First-principles data

Formula & Space group & Case & Theory & Remark & Result & experiment \\
\hline
rhombohedral Zr$_3$TaC$_2$N$_2$ & #166 & +2% biaxial strain in the (0001) plane & r²SCAN & - & density of states within about 0.2 eV of the Fermi energy 0.294 states/eV per atom; E(ε) − E(0) 15.26 meV per atom; direction-averaged in-plane stress σ$_{ip}$ (positive for tension) 9.997 GPa & - \\
cubic YTiBr$_6$ & #225 & - & r²SCAN & - & volume 38.1 Å^3/atom & - \\
monoclinic ordered Tl$_2$S$_{0.5}$Se$_{0.5}$ & #12 & - & r²SCAN & doubtful: it includes the strain energy of another functional's geometry & E$_{form}$ -0.43 eV per atom & - \\
monoclinic Sr$_2$CuAuO$_4$ & #12 & - & HSE06 & - & average Cu-site bond length (2 nearest neighbors) 1.857 Å & - \\
monoclinic Mn$_3$TeO$_8$ & #3 & - & HSE06 & - & largest local spin magnetic moment μ$_{spin}$ 3.803 Bohr magnetons & - \\
hexagonal LaLi$_3$Al$_2$ & #191 & -0.5% uniaxial strain along [11-20] & LDA & - & calculated electronic band gap 0.00 eV & - \\
Lu2Cu2SrPbSe6 & Amm2 & - & AM05 & - & calculated smallest direct gap 1.351 eV & - \\
hexagonal Zr$_6$RuIn$_2$ & #189 & - & PBEsol & - & lowest q = 0 optical phonon frequency ν$_{opt}$ (minus sign if imaginary) 72.59 cm⁻¹ & - \\
tetragonal ordered Ta$_{0.5}$Nb$_{0.5}$ & #141 & - & PBEsol+DMFT & - & maximum dynamically screened moment of a d shell in the paramagnetic state 0.125 Bohr magnetons; maximum short-time (τ = 0) d-shell moment 1.734 Bohr magnetons; quasiparticle mass renormalization 1.058 & - \\
hexagonal AlB$_2$ & #191 & +2% uniaxial strain along [11-20] & HSE12s & - & density of states within about 0.2 eV of the Fermi energy 0.107 states/eV per atom; E(ε) − E(0) 5.956 meV per atom; longitudinal stress in uniaxial tension (+) or compression (−) 11.42 GPa & - \\
C3H7NO2 & P-1 & - & r2SCAN+D3(BJ)-ATM & doubtful & harmonic mean of the directional hole effective masses 7.687 m₀ & - \\
tetragonal CrN & #139 & -1% biaxial strain in the (110) plane & r²SCAN & - & density of states within about 0.4 eV of the Fermi energy 0.152 states/eV per atom; largest local spin magnetic moment μ$_{spin}$ 2.631 Bohr magnetons; E(ε) − E(0) 4.362 meV per atom; direction-averaged in-plane stress σ$_{ip}$ (positive for tension) -7.566 GPa & unstrained CrN (phase not stated): ordered moment 2.4 μB (for Cr, 77 K) \\
orthorhombic Pd$_2$CuSn & #47 & at 4 GPa & optPBE-vdW & - & volume 15.7 Å^3/atom & - \\
triclinic Au$_2$MgSiSeTe$_3$ & #1 & - & vdW-DF-cx & - & harmonic mean of the directional hole effective masses 0.745 m₀ & - \\
tetragonal Cu$_5$Ni$_4$ & #139 & - & PBEsol & - & E$_{form}$ 0.03 eV per atom & - \\
tetragonal Cu$_3$CS$_4$ & #121 & -0.5% uniaxial strain along [001] & LDA & doubtful: the average over energy may be far from the value at the Fermi level itself, and can even change the other way & density of states within about 0.2 eV of the Fermi energy 0.632 states/eV per atom & - \\
tetragonal Mn$_2$Ga$_5$ & #127 & -1.5% biaxial strain in the (001) plane & PBEsol & - & volume 13.8 Å^3/atom & unstrained Mn2Ga5 (P4/mbm): volume 15.19 Å³/atom (293 K, diffraction) \\
orthorhombic CsAuO & #63 & - & MACE-MPA-0 (machine-learned potential) & doubtful: it relaxed to a cell whose proportions differ from the given one's by over 8% & E$_{form}$ -0.90 eV per atom & - \\
Cr3As2O8 & P-1 & - & MACE-MPA-0 (machine-learned potential) & not the ground state & volume 13.8 Å^3/atom & - \\
orthorhombic CaMgSn$_2$O$_6$ & #31 & - & BLYP & doubtful: it includes the strain energy of another functional's geometry & E$_{form}$ -2.04 eV per atom & - \\
orthorhombic In$_4$B$_3$P$_7$ & #44 & at 3 GPa & PBEsol & doubtful: the gap is so narrow that the bands may be inverted & harmonic mean of the directional hole effective masses 0.196 m₀ & - \\
Co2B & I4/mcm & +1.2% biaxial strain in the (001) plane & PBEsol & - & magnetic moment per atom 0.58 Bohr magnetons per atom & unstrained Co2B (Al2Cu type, I4/mcm): saturation moment per atom 0.507 μB (bulk magnetic measurements) \\
monoclinic Na$_2$TlInBr$_4$ & #10 & P2/m order with 62% unlike pairs & PBEsol & - & volume 31.5 Å^3/atom & - \\
hexagonal Ti$_4$InPbN$_2$ & #187 & -3.6% biaxial strain in the (0001) plane, other dimensions held & r2SCAN-L & - & density of states within about 0.2 eV of the Fermi energy 0.632 states/eV per atom; E(ε) − E(0) 34.44 meV per atom; direction-averaged in-plane stress σ$_{ip}$ (positive for tension) -10.14 GPa & - \\